Calculated properties

| Compound | Space group | Case | Functional | Average volume per atom [Å^3/atom] | measured |
|---|---|---|---|---|---|
| Al1 Ga1 In1 P3 | Imm2, orthorhombic | - | MACE-MPA-0 (machine-learned potential) | 22.7 | - |
| Bi1 Li1 Te2 | R3m, rhombohedral | - | PBEsol | 36.3 | - |
| ordered Sn0.5Ge0.5C7 | P-4m2, tetragonal | (001)-plane biaxial strain: +0.5% | LDA | 7.3 | - |
| B3 Co1 Hf3 Ru2 | Amm2, orthorhombic | (100)-plane biaxial strain: +2% | MACE-MPA-0 (machine-learned potential) | 13.0 | - |
| Hf1 Nb2 O8 Zr1 | Pm, monoclinic | - | PBE | 11.3 | - |
| C3 Si2 Ti1 | P3m1, trigonal | - | PET-OMat-S (machine-learned potential) | 11.4 | - |
| Ag2 In1 La1 | Fm-3m, cubic | (110)-plane biaxial strain: -1.5% | r2SCAN | 23.0 | unstrained Ag2 In1 La1 (Fm-3m): volume 22.90 Å³/atom (diffraction) |
| Ga1 In1 Se1 Te1 | P-6m2, hexagonal | (0001)-plane biaxial strain: +1% | r2SCAN+rVV10 | 30.4 | - |
| byströmite (magnesium antimonate) | - | (001)-plane biaxial strain: -1.5% | PBE | 11.4 | unstrained MgSb2O6 (P42/mnm): volume 10.97 Å³/atom (diffraction) |
| Nb1 Se5 Ta1 | Cm, monoclinic | +1.5% uniaxial deformation along [001] | PBE | 32.3 | - |
| scheelite-type hafnium germanate | - | P = 5 GPa | r2SCAN | 10.1 | HfGeO4 (I41/a) at ambient pressure: volume 10.34 Å³/atom (diffraction) |
| In1 N3 Sc2 | Immm, orthorhombic | - | PET-OMat-S+D3(BJ) (machine-learned potential) | 11.7 | - |